Formula & Space group & System & Method & Remark & Result & experimental value \\
\hline
CrVO4-type TlPO$_{4}$ (011) & - & - & r2SCAN+rVV10 & - & surface formation energy 0.87 J/m^2 & - \\
pyrochlore Y2Ti2O7 & Fd-3m & - & r2SCAN+U & - & magnetization M 0.00 μ_B/atom & - \\
WSi$_{7}$Se$_{8}$S$_{7}$F (100) & P1 & - & r2SCAN+rVV10 & - & surface formation energy 0.11 J/m^2 & - \\
spinel CdIn2Se4 & Fd-3m & - & r2SCAN meta-GGA & - & hydrogenic donor ionization energy E$_{D}$ 4.7 meV; a$_{B}$* of a hydrogen-like donor 104.3 angstrom; effective static dielectric constant seen by a point charge 14.6 & - \\
MgMo$_{3}$F$_{20}$ (021) & P$\bar{1}$ & - & r2SCAN+U+rVV10 & about 0.8 eV more on a face of like energy & VBM depth below vacuum (semi-local functional) 9.66 eV; semi-local DFT electron affinity (EA) 7.09 eV & - \\
Ni$_{6}$TlInN$_{2}$ & Fm$\bar{3}$m & - & r2SCAN meta-GGA & - & ΔE$_{f}$ -0.04 eV atom⁻¹ & - \\
Sc$_{2}$TiC$_{2}$ (01$\bar{1}$3) & P$\bar{3}$m1 & - & r2SCAN meta-GGA & - & E$_{vac}$ − E$_{F}$ 3.36 eV & - \\
Mg$_{2}$VO$_{4}$ & P4$_{1}$22 & - & r2SCAN meta-GGA & - & theoretical density 3.69 g/cm³; energy above the convex hull of competing phases 22 meV/atom; atomization energy per atom 5.62 eV atom⁻¹ & Mg2VO4 (spinel, Fd-3m): density = 3.66 g/cm³ (X-ray density) \\
ZnBeSc(PO$_{4}$)F$_{4}$ & I$\bar{4}$m2 & - & a hybrid's calculation of manganese's light (HSE06 ΔSCF on r2SCAN+U's structure, scaled to measurement) & - & E$_{em}$(Mn²⁺) 2.53 eV & - \\
delafossite CuGaO$_{2}$ & R$\bar{3}$m & elements: metals & r2SCAN meta-GGA & - & minimum anti-site pair energy 2.96 eV & - \\
PbBiCuO$_{2}$S & P4/nmm & - & rev-vdW-DF2 & - & ΔE$_{f}$ -0.90 eV atom⁻¹ & - \\
Cs$_{3}$LuH$_{6}$ (101) & P$\bar{1}$ & - & r2SCAN meta-GGA & - & VBM depth below vacuum (semi-local functional) 3.56 eV; semi-local DFT electron affinity (EA) 0.50 eV & - \\
YNHCl & R-3m & - & HSE06 hybrid DFT & - & theoretical smallest direct gap 4.21 eV & - \\
WB$_{3}$ & P$\bar{3}$m1 & - & r2SCAN meta-GGA & - & theoretical VBM–CBM gap 0.00 eV & - \\
Ba2NbO4 & I4/mmm & - & r2SCAN+rVV10 & - & theoretical density 6.43 g/cm³; energy above the convex hull of competing phases 3 meV/atom; atomization energy per atom 6.32 eV atom⁻¹; DOS at E$_{F}$ 0.27 per eV per atom & - \\
Pd$_{3}$Au$_{3}$Zn$_{2}$Ga$_{2}$Al$_{2}$ (11$\bar{2}$0) & P$\bar{3}$m1 & slab: large & RPBE & - & RPBE ΔE$_{ads}$(*H) 0.22 eV; ΔE_CO* (RPBE) -0.47 eV; difference in adsorption energy (H minus CO) calculated with the RPBE functional 0.68 eV & - \\
LaTcRuSi$_{2}$ & I$\bar{4}$m2 & - & r2SCAN meta-GGA & - & theoretical density 7.19 g/cm³; energy above the convex hull of competing phases 5 meV/atom; atomization energy per atom 5.95 eV atom⁻¹; DOS at E$_{F}$ 0.46 per eV per atom & - \\
PdPbSn & Cmce & - & r2SCAN meta-GGA & - & ΔE$_{f}$ -0.26 eV atom⁻¹ & - \\
Ag1 N1 Ti2 & P$\bar{3}$m1 & (0001) surface plane & r2SCAN meta-GGA & on (0001), next to Ag & dissociative adsorption barrier of gas-phase H$_{2}$O (r2SCAN) 1.19 eV; energy barrier for H$_{2}$O dissociation from the molecularly adsorbed state (r²SCAN) 1.49 eV; E$_{TS}$ for H$_{2}$O dissociation in r2SCAN 1.19 eV & - \\
Ba2BeSb2 & Ibam & (310) surface & r2SCAN+rVV10 & - & surface formation energy 0.55 J/m^2 & - \\
Y$_{5}$Si$_{4}$ & Pnma & - & DFT-LDA & - & magnetization M 0.00 μ_B/atom & - \\
Rb$_{2}$Zr$_{9}$Ru$_{12}$Al$_{5}$Sb$_{2}$ & P$\bar{4}$m2 & - & r2SCAN meta-GGA & - & ΔE$_{f}$ -0.70 eV atom⁻¹ & - \\
CoAl$_{3}$O$_{6}$ & P2 & - & r2SCAN meta-GGA & - & magnetization M 0.00 μ_B/atom & - \\
LiCuAl$_{2}$Se$_{4}$ (101) & I$\bar{4}$ & against: water & band alignment (HSE06, as a correction to r2SCAN+rVV10) & from the mean of two faces 0.5 eV apart; about 0.4 eV less on a face of like energy & HSE06 driving force for water oxidation at pH 7 0.95 eV & - \\